formula & space group & theory & remark & mean atomic volume [Å³/atom] & measured \\
\hline
Sn4S2OSe3Te2 & Pm, No. 6 & r2SCAN+rVV10 & - & 26 & - \\
BaPdGeSi2 & I4mm & r2SCAN & - & 21 & - \\
Pb3SeTe2 & P4/nmm & HSE06 & - & 33 & - \\
Pt2NiTe6 & P-31m & SevenNet-0 (machine-learned potential) & - & 26 & - \\
Heusler TiRu2Si & - & PBEsol & - & 13 & - \\
SrCu2AsSb & P4/nmm, No. 129 & SevenNet-0 (machine-learned potential) & - & 21 & - \\
Nb2FeB2 & P4/mbm, No. 127 & MACE-MPA-0 (machine-learned potential) & - & 11 & - \\
Ti3MoN2 & C2/m, No. 12 & PBEsol & - & 12 & - \\
Sb2Te3 & P-3m1, No. 164 & r2SCAN+D3(BJ) & - & 33 & Sb2Te3 (R-3m): volume = 31.24 Å³/atom (diffraction) \\
TaNb3O8F4 & Pmm2 & r2SCAN & - & 15 & - \\
TiNb & P4/nmm, No. 129 & PET-OMat-S (machine-learned potential) & - & 18 & - \\
TiTa5Ni2 & P-4m2, No. 115 & HSE12s & - & 16 & - \\
KAuSe2 & P4/mbm, No. 127 & HSE06 & - & 29 & volume = 27.16 Å³/atom (diffraction) \\
Cs2Rb2AsI & Cm, No. 8 & r2SCAN & - & 56 & - \\
IrCu7 & Pmmm & PBEsol & - & 12 & - \\
Ta5Mo4 & I4/mmm & PBEsol & - & 16 & - \\
ZrVSe4 & P2/m, No. 10 & rVV10 & - & 23 & - \\
BeCd4S2Te3 & Cm, No. 8 & HSE06 & - & 29 & - \\
Si4SeS3 & C2, No. 5 & LDA & doubtful: it relaxed to a cell whose proportions differ from the given one's by over 8% & 23 & - \\
Ba2UMnO6 & Fm-3m, No. 225 & PET-OMat-S (machine-learned potential) & - & 16 & - \\
Sr4AgAu3Bi4 & P-43m, No. 215 & r2SCAN & - & 30 & - \\
Ba3Au & R-3m, No. 166 & PET-OMAD-S (machine-learned potential) & - & 50 & - \\
Ac2SeTeH2 & P-3m1, No. 164 & r2SCAN & - & 24 & - \\
PtCu2Al & C2/m, No. 12 & PBEsol & - & 13 & - \\
MnIr4 & I4/m & PBEsol & not the ground state & 14 & - \\
Sc5Ir4Ga & P4/mmm, No. 123 & PBEsol & - & 17 & - \\
BaRa2Al3Si3H3 & R3, No. 146 & r2SCAN & - & 22 & - \\
Mn2Fe4Co & C2, No. 5 & SevenNet-0 (machine-learned potential) & doubtful: it relaxed to a cell whose proportions differ from the given one's by over 8% & 11 & - \\
KNaLiAu3P2 & R3m, No. 160 & vdW-DF-cx & - & 22 & - \\
Ba2IrO3 & Immm, No. 71 & r2SCAN+D3(BJ) & - & 17 & - \\
V5Ga3 & I-4m2 & PET-OMAD-S (machine-learned potential) & - & 13 & - \\
V2Sn & I4/mmm & r2SCAN & - & 16 & - \\